compound & symmetry & system & functional & remark & result & experimental value \\
\hline
TaTiRh2 & P4/mmm & - & PET-OMat-S (machine-learned potential) & - & lowest zone-center optical phonon frequency (negative if imaginary) -111.6 cm-1 & - \\
Li$_3$NbSeTe$_3$ & R3m & - & MACE-MPA-0+D3(BJ) (machine-learned potential) & - & incompressibility 15 GPa & - \\
C$_2$As$_2$F$_{12}$N$_2$Te$_4$ & P2$_1$/c & at 1 gigapascals & HSE06+D3 & - & distance from N to its farthest first-shell neighbor 1.153 Å; relative volume variation -6.326 % & - \\
KCd$_2$Ge$_2$As$_3$ & R-3m & - & DFT-r2SCAN & - & mass per unit volume 5.005 g cm⁻³; mean nearest-neighbour distance 2.777 Å; lattice parameter along the a axis 4.619 Å; cell parameter along the c axis 34.15 Å; avg. NN distance at the Ge site (3 neighbors) 2.737 Å & - \\
Hf$_5$Ir$_4$Co & P4/mmm & - & LDA+SOC & not the ground state & calculated energy gap 0.00 eV & - \\
Sr$_2$MnNbO$_6$ & Fm-3m & relaxed from Fm-3m & SOGGA & - & calculated energy gap 0.00 eV & - \\
Pb$_4$Bi$_4$Se$_5$Te$_5$ & Pm & (001)-plane biaxial strain: +2.4% & DFT (LDA) & - & calculated minimum direct band gap 0.362 eV & - \\
Nb$_3$Ir & Pm-3n & - & DFT-PBEsol & - & mean density of states in a window of roughly ±0.2 eV centred on E$_F$ 0.672 states/eV per atom; VRH shear modulus G 109.1 GPa; modulus of elasticity (Hill average) 284.4 GPa; elastic stiffness constant C$_{11}$ 454.7 GPa; elastic stiffness constant C$_{12}$ 134.7 GPa; elastic stiffness constant C$_{44}$ 84.02 GPa & - \\
InB$_6$As$_7$ & R3 & - & DFT-HSE06 & - & calculated minimum direct band gap 2.839 eV; hole effective mass (harmonic mean over directions) 0.244 m₀ & - \\
Fe3Al5 & Cmmm & - & BEEF-vdW & doubtful & magnetic moment 0.14 Bohr magnetons per atom & - \\
monoclinic benzene (C$_6$H$_6$) & P2$_1$/c & at 1 gigapascals & HSE06+D3 & - & electron band mass 1.23 m₀ & - \\
KInSe$_2$ & R-3m & - & DFT-r2SCAN & without LO-TO splitting & ω$_{max}$(Γ) 191 cm-1 & - \\
CsMg4N2As & P4/mmm & - & DFT-r2SCAN & doubtful & hole effective mass (harmonic mean over directions) 0.392 m₀ & - \\
NbMn4Co & F-43m & - & DFT-r2SCAN & doubtful & volume 13.0 Å^3/atom & - \\
SrPtH$_4$ & Immm & - & HISS & - & lowest zone-center optical phonon frequency (negative if imaginary) 92.12 cm-1 & - \\
RhNi$_2$Cu$_2$Al$_5$ & P4mm & (001)-plane biaxial strain: +1% & AM05 & - & mean density of states in a window of roughly ±0.2 eV centred on E$_F$ 0.365 states/eV per atom & - \\
Mn$_4$Co$_3$Pd & P4/mmm & - & PET-OMat-S (machine-learned potential) & - & E$_f$ -0.07 eV/atom & - \\
Ta$_5$Ga$_6$ & Cmmm & at 10 gigapascals & N12 & - & mean density of states in a window of roughly ±0.4 eV centred on E$_F$ 0.430 states/eV per atom & - \\
LaCoPb2 & Cmcm & - & MS-PBEl & doubtful: it includes the strain energy of another functional's geometry & E$_f$ -0.25 eV/atom & - \\
La$_4$Al$_3$ & R-3 & - & PET-OMAD-S (machine-learned potential) & - & incompressibility 49 GPa & - \\
WS$_2$F$_2$ & Cmcm & - & r2SCAN+rVV10 & doubtful: two programs disagree under rev-vdW-DF2 & volume 20.2 Å^3/atom & - \\
C$_4$H$_5$BrN$_2$O & P-1 & at 4 gigapascals & rVV10 & without LO-TO splitting & ω$_{max}$(Γ) 3497 cm-1 & - \\
AgFe$_2$SbTe$_4$ & I-42m & - & PBEsol+SOC & not the ground state & mean density of states in a window of roughly ±0.2 eV centred on E$_F$ 1.068 states/eV per atom; maximum atom-resolved spin moment 2.866 μ_B; maximum on-site orbital magnetic moment (absolute value) 0.145 μ_B & - \\
Al₃CeCu₂ & P6/mmm, no. 191 & - & SevenNet-0 (machine-learned potential) & - & VRH shear modulus G 33.82 GPa; modulus of elasticity (Hill average) 91.01 GPa; elastic stiffness constant C$_{11}$ 131.1 GPa; elastic stiffness constant C$_{12}$ 74.29 GPa; elastic stiffness constant C$_{13}$ 77.77 GPa; elastic stiffness constant C$_{33}$ 169.7 GPa & - \\
PdNi2B & Cmcm & +0.5% biaxial strain in the (001) plane & DFT-PBEsol & - & optical reflectivity at a wavelength of 589 nm 63.94 %; real part of the complex refractive index at 589 nm 2.158; absorption index k at 589 nm 3.736; real part of the complex refractive index at 193 nm 1.530; absorption index k at 193 nm 1.780 & - \\
La$_2$Ni$_3$ & Cmce & uniaxial strain ε = +2% along [001] & DFT-r2SCAN & - & volume 19.0 Å^3/atom & unstrained La2Ni3 (Cmce): volume = 19.68 Å³/atom (diffraction) \\
KGa$_6$ & Pm-3m & - & DFT-r2SCAN & - & volume 30.7 Å^3/atom & - \\
Zr$_2$IrCo & R-3m & - & DFT-r2SCAN & - & volume 17.3 Å^3/atom & - \\
Cs2NaYbI6 & Fm-3m & - & DFT-PBEsol & - & direction-averaged optical dielectric constant 3.716; orientationally averaged refractive index in the long-wavelength limit 1.928; refractive index difference n$_e$ − n$_o$ 0.000 & - \\
Pd$_2$AuTl & P4$_2$/mmc & - & DFT-PBEsol & - & volume 16.9 Å^3/atom & - \\
Ba$_3$Ag$_2$Bi$_4$ & C2/m & - & DFT-r2SCAN & - & Θ$_D$ (elastic) 137.4 K & - \\
ordered MnSe$_{0.2}$Te$_{0.8}$ & I-4m2 & - & TM & not the ground state; doubtful: it includes the strain energy of another functional's geometry & E$_f$ -0.04 eV/atom & - \\